DFT results

According to r2SCAN, iron monoboride (FeB) in No. 187 has a cell volume per atom of 8.0 Å^3/atom. Experiment gives FeB (Pnma) a volume of 8.23 Å³/atom (300 K, diffraction). At the PET-OMat-S (machine-learned potential) level, Co6BGa2 in No. 189 shows a cell volume per atom of 11.0 Å^3/atom. According to r2SCAN, CaSnS3 in No. 63 has a cell volume per atom of 21.7 Å^3/atom. At the PBEsol level, Al in Fm-3m shows a cell volume per atom of 16.2 Å^3/atom. Experimentally, it has a volume of 16.41 Å³/atom (diffraction). According to r2SCAN+D3(BJ)+SOC, titanium ditelluride (TiTe2) in No. 205 has a total magnetic moment per atom of 0.66 μB per atom. According to SevenNet-0 (machine-learned potential), MoCu in Pmma has a cell volume per atom of 13.7 Å^3/atom. According to MACE-MPA-0 (machine-learned potential), Cs3Ag2I in No. 123 (uniaxial [100] strain of +1.5%) has a cell volume per atom of 48.0 Å^3/atom. According to SevenNet-0 (machine-learned potential), Cu2ZnSnO4 in No. 1 has a formation enthalpy of -1.12 eV per atom. According to BEEF-vdW, BaV3O8 in No. 12 (+2% biaxial strain in (001), no Poisson relaxation) has a spin polarisation of the electronic states near the Fermi level of 90.74 % and a largest atomic spin magnetic moment of 0.868 Bohr magnetons. According to r2SCAN, MgNbCu2 in No. 225 has a formation enthalpy of 0.09 eV per atom. According to HSE03, cubic strontium stannate (biaxially strained by +1.5% in the (111) plane) has a computed electronic band gap of 2.59 eV. In experiments on unstrained SrSnO3 (Pnma), the band gap is 4.0 eV (approximate value). At the LDA level, ScAlSi2 in No. 164 (remark: without LO-TO splitting) shows a highest Γ-point phonon frequency of 433 1/cm. At the LDA level, sulfur dioxide (SO2) in No. 225 (remark: doubtful: it includes the strain energy of another functional's geometry) shows an energy relative to the Aea2 phase of 1261 meV atom⁻¹. According to SCAN+rVV10, zirconium disulfide (ZrS2) in No. 186 (biaxially strained by +0.5% in the (0001) plane) has a CBM effective mass of 0.74 m₀. According to r2SCAN, Nb4AlGa in No. 65 has a formation enthalpy of -0.22 eV per atom. According to EAM (force field), Co2Pt2Cu in No. 44 has a minimum optical phonon frequency ω_min at the Γ point (imaginary modes negative) of 71.94 1/cm.